Calculated properties

DFT (PBEsol) run on MoSi6W2 [C222, no. 21], under biaxial strain of +0.75% in the (001) plane finished: energy difference ΔE with respect to the unstrained lattice = 1.948 meV/atom, average in-plane stress (σ_xx + σ_yy)/2 (tensile > 0) = 3.178 GPa
r2SCAN meta-GGA run on magnesite (CMgO3) [R-3c, no. 167] finished: lowest optical phonon frequency at Γ (imaginary shown as negative) = 218.4 cm^-1, direction-averaged optical dielectric constant = 2.663, orientationally averaged refractive index in the long-wavelength limit = 1.632, extraordinary minus ordinary refractive index = -0.177 [experimental value: refractive index = 1.65 (magnesite, at 589 nm, mean of the principal indices), size of the birefringence = 0.2 (magnesite, at 589 nm)]
DFT (PBE) run on Sn3SiGe4 [P-43m], -0.8% biaxial strain in the (001) plane finished: D(E) averaged from about 0.2 eV below to about 0.2 eV above E_F = 0.033 states/eV per atom, energy difference ΔE with respect to the unstrained lattice = 1.109 meV/atom, average in-plane stress (σ_xx + σ_yy)/2 (tensile > 0) = -0.742 GPa
DFT (PBEsol) run on HfNb3WC5 [R3m] finished: mean atomic volume = 11 Å3/atom
DFT (PBE) run on Al8P2As3Sb3 [P3m1] finished: density = 3.574 g cm⁻³, mean distance to the closest neighbouring atom = 2.500 Å, a = 4.132 Å, lattice parameter c = 27.27 Å, mean bond length between the Al site and its 4 nearest neighbours = 2.542 Å
r2SCAN meta-GGA run on AlIr [P3m1, no. 156], (0001)-plane biaxial strain: -3%, cell clamped out of plane finished: D(E) averaged from about 0.2 eV below to about 0.2 eV above E_F = 0.505 states/eV per atom
DFT (PBEsol) run on AsBi4IO4 [C2/m, no. 12] finished: K_0 = 63 GPa
DFT (PBEsol) run on GaN3ScY [P3m1, no. 156] finished: mean atomic volume = 12 Å3/atom
r2SCAN meta-GGA run on BiInLuRh2 [I4mm, no. 107] finished: D(E) averaged from about 0.2 eV below to about 0.2 eV above E_F = 0.397 states/eV per atom
HSE06@PBE run on GaAlB2N4 [P1], P1 order with 54% unlike pairs finished: theoretical E_g = 5.0 eV
SevenNet-0+D3(BJ) (machine-learned potential) run on Sn3SSe5 [P3m1] finished: E_form = -0.4 eV/atom
r2SCAN meta-GGA run on O6Pb2SnTi [P4/mmm, no. 123] (remark: doubtful) finished: average electron effective mass = 0.77 m_e
DFT (PBEsol) run on As2EuIn2 [P63/mmc, no. 194], uniaxially strained by +2% along [1-100] finished: mean atomic volume = 27 Å3/atom [experimental value: unstrained As2EuIn2 (P63/mmc): volume = 27.42 Å³/atom (90 K, diffraction)]
HSE06 hybrid DFT run on S3SeW2, two-dimensional (2D) nanosheet finished: theoretical E_g = 2.5 eV
MACE-MPA-0 (machine-learned potential) run on MgFeO2 [P4/mmm] finished: lowest optical phonon frequency at Γ (imaginary shown as negative) = -252.4 cm^-1
rev-vdW-DF2 run on HfSi8Ti2V [C222, no. 21] finished: E_form = -0.5 eV/atom
PET-OMAD-S (machine-learned potential) run on HfO6Pb2Sn [P4mm, no. 99], under biaxial strain of +0.5% in the (001) plane finished: energy difference ΔE with respect to the unstrained lattice = 0.545 meV/atom, average in-plane stress (σ_xx + σ_yy)/2 (tensile > 0) = 1.254 GPa
SevenNet-l3i5 (machine-learned potential) run on O6Pb2SnZr [R3m, no. 160] finished: lowest optical phonon frequency at Γ (imaginary shown as negative) = -94.06 cm^-1
DFT (PBEsol) run on Al2Au [I4/mcm, no. 140], under biaxial strain of +2.25% in the (110) plane finished: D(E) averaged from about 0.2 eV below to about 0.2 eV above E_F = 0.361 states/eV per atom, energy difference ΔE with respect to the unstrained lattice = 5.307 meV/atom, average in-plane stress (σ_xx + σ_yy)/2 (tensile > 0) = 1.986 GPa
rVV10 run on I3PbTl [Pm-3m, no. 221], under an applied pressure of 4 GPa (remark: doubtful) finished: average electron effective mass = 0.61 m_e
rigid-ion Morse (force field) run on Ca4O5Zn [I4/m, no. 87] finished: G_VRH = 69.81 GPa, aggregate Young's modulus Y (VRH) = 176.5 GPa, elastic tensor component C11 = 245.7 GPa, elastic tensor component C12 = 78.32 GPa, elastic tensor component C13 = 52.42 GPa, elastic tensor component C33 = 263.2 GPa
PET-OMat-S (machine-learned potential) run on AlCuRh [P3m1, no. 156], under an applied pressure of 9 GPa finished: mean atomic volume = 13 Å3/atom
MACE-MPA-0 (machine-learned potential) run on O3Y2 [P21/m, no. 11] finished: E_form = -3.6 eV/atom [experimental value: O3Y2 (Ia-3): formation enthalpy = -1905.3 kJ/mol (298 K)]
DFT (PBE) run on Al8Co3Ir5 [Amm2, no. 38], under biaxial strain of -1% in the (100) plane finished: D(E) averaged from about 0.4 eV below to about 0.4 eV above E_F = 0.289 states/eV per atom